First-principles data

- zinc-blende AlAs in F-43m, +2% biaxial strain in the (111) plane, other dimensions held: GW (G₀W₀@PBE) calculated energy gap 2.0 eV; vs experiment: unstrained AlAs (F-43m): band gap 2.16 eV
- RuPb2O4 in I4/mmm: DFT (r2SCAN) calculated energy gap 0.0 eV
- TiMg2B6 in C2/m, on the lattice of Mg2MnB6: DFT (r2SCAN) calculated energy gap 0.0 eV
- OsO4 in C2/c: r2SCAN+rVV10 calculated energy gap 3.4 eV
- Ba3SrZr2O8 in Amm2: HSE06@PBE calculated energy gap 5.1 eV
- MoWSe2Te2 in P3m1, +1% biaxial strain in the (0001) plane: HSE06@PBE calculated energy gap 0.9 eV
- Cu3Cd3P4 in P-42m: DFT (r2SCAN) calculated energy gap 0.0 eV
- AlBiLa2O6 in P-6m2: HSE06@PBE calculated energy gap 3.2 eV
- MoCrO6 in Pmm2: DFT-PBE calculated energy gap 0.0 eV
- SnTiBa2O6 in P4/mmm, +3% uniaxial strain along [100]: hybrid DFT (HSE06) calculated energy gap 3.7 eV
- ScNbS4 in P-6m2: r2SCAN+SOC calculated energy gap 0.0 eV
- In2ScYN4 in P-1: DFT-PBE calculated energy gap 0.8 eV
- CsAu3O2 in P-3m1: HSE06@PBE calculated energy gap 2.6 eV
- B-Nb2O5: DFT-PBE calculated energy gap 2.6 eV; vs experiment: Nb2O5 (phase not stated): band gap 3.4 eV (n-type)
- Ti2La3N3O4 in I-4m2, at 8 GPa: PBEsol0 calculated energy gap 2.8 eV
- tetragonal BaTiO3 in P4mm: DFT (r2SCAN) calculated energy gap 2.2 eV; vs experiment: band gap 3.2 eV (undoped)